{"formula": "NaGaTe₂", "sg": "No. 140", "xc": "rVV10", "E_form [eV per atom]": -0.57}
{"formula": "Ba₂Mn₂FeCoP₄", "sg": "No. 21", "xc": "r²SCAN", "remark": "doubtful: a missing or small moment may come from starting with too little spin, or none", "E_form [eV per atom]": -0.76}
{"formula": "LiBC4N4", "sg": "P-43m", "xc": "GGA-PBEsol", "E_form [eV per atom]": 0.04}
{"formula": "ordered Cd₀.₅Hg₀.₂₅Mg₀.₂₅S", "sg": "No. 160", "xc": "GGA-PBEsol", "E_form [eV per atom]": -0.72}
{"formula": "HfSn₂S₆", "sg": "No. 162", "xc": "DFT-LDA", "remark": "doubtful: it includes the strain energy of another functional's geometry", "E_form [eV per atom]": -0.82}
{"formula": "LaAuAgGe₂", "sg": "No. 119", "xc": "r²SCAN-L", "remark": "doubtful: it includes the strain energy of another functional's geometry", "E_form [eV per atom]": -0.53}
{"formula": "ordered Mg₀.₅Cd₀.₅S", "sg": "No. 160", "xc": "PET-OMAD-S (machine-learned potential)", "E_form [eV per atom]": -1.02}
{"formula": "BN", "sg": "No. 42", "xc": "r²SCAN+rVV10", "E_form [eV per atom]": -1.41, "measured": "BN (P63/mmc): formation enthalpy = -250 kJ/mol (298 K, NIST-JANAF thermochemical tables)"}
{"formula": "Ga₅B₃Sb₈", "sg": "No. 160", "xc": "PET-MAD-S 1.6 (machine-learned potential)", "E_form [eV per atom]": 0.12}
{"formula": "In₃Al₃P₅As", "sg": "No. 8", "xc": "GGA-PBEsol", "E_form [eV per atom]": -0.36}
{"formula": "Zr4GeSi", "sg": "I422", "xc": "SCAN+rVV10", "remark": "doubtful: it includes the strain energy of another functional's geometry", "E_form [eV per atom]": -0.85}
{"formula": "CdInBiTe", "sg": "R3m", "xc": "PET-OMAD-S (machine-learned potential)", "E_form [eV per atom]": -0.14}
{"formula": "CaTeF6", "sg": "C2/m", "xc": "PBEsol+D3(BJ)", "remark": "doubtful: it includes the strain energy of another functional's geometry", "E_form [eV per atom]": -2.78}
{"formula": "ordered Zr₀.₅Ti₀.₅B₂", "sg": "No. 71", "xc": "GGA-PBEsol", "E_form [eV per atom]": -1.06}
{"formula": "Hf3TiRh2", "sg": "P4mm", "xc": "SCAN", "E_form [eV per atom]": -0.70}
{"formula": "CsNaOsO₄", "sg": "No. 82", "xc": "WC", "E_form [eV per atom]": -1.46}
{"formula": "SrMgSi", "sg": "No. 131", "xc": "PET-OMat-S (machine-learned potential)", "E_form [eV per atom]": -0.10}
{"formula": "Cs₂AuI", "sg": "No. 160", "xc": "HSE", "E_form [eV per atom]": -0.99}
{"formula": "AgAu₄Sn", "sg": "No. 216", "xc": "PET-OMat-S (machine-learned potential)", "E_form [eV per atom]": 0.00}
{"formula": "Ag2AlSn", "sg": "P4/mmm", "xc": "SCAN+rVV10", "E_form [eV per atom]": 0.08}
{"formula": "Zr₃CN", "sg": "No. 155", "xc": "MS-B86bl", "remark": "doubtful: it includes the strain energy of another functional's geometry", "E_form [eV per atom]": -1.04}
{"formula": "SrCa₂TeO₆", "sg": "No. 148", "xc": "GGA-PBEsol", "E_form [eV per atom]": -2.40}
{"formula": "In2GaAl2As5", "sg": "Imm2", "xc": "DFT-LDA", "E_form [eV per atom]": -0.34}
{"formula": "Sr3Ga2As4", "sg": "C2/c", "xc": "HSE", "E_form [eV per atom]": -1.00}
{"formula": "Sr₂MgMoO₆", "sg": "No. 2", "xc": "GGA-PBEsol", "E_form [eV per atom]": -2.73}
{"formula": "TaMoC₂", "sg": "No. 174", "xc": "GGA-PBEsol", "E_form [eV per atom]": -0.02}
{"formula": "CaMg₂NAs", "sg": "No. 123", "xc": "GGA-PBEsol", "E_form [eV per atom]": -0.91}
{"formula": "ordered Zn₀.₅Cd₀.₅GeAs₂", "sg": "No. 82", "xc": "PET-OMat-S (machine-learned potential)", "E_form [eV per atom]": -0.11}
{"formula": "Au₃PS₄", "sg": "No. 121", "xc": "GGA-PBEsol", "E_form [eV per atom]": 0.02}
{"formula": "I₈BrCl₃", "sg": "No. 1", "xc": "r²SCAN+D3(BJ)", "remark": "doubtful: it relaxed to a cell whose proportions differ from the given one's by over 8%", "E_form [eV per atom]": -0.40}
{"formula": "InGaPoSe₂", "sg": "No. 9", "xc": "GGA-PBEsol", "E_form [eV per atom]": -0.39}
{"formula": "Ta₂Zr₃", "sg": "No. 69", "xc": "HSE", "E_form [eV per atom]": 0.16}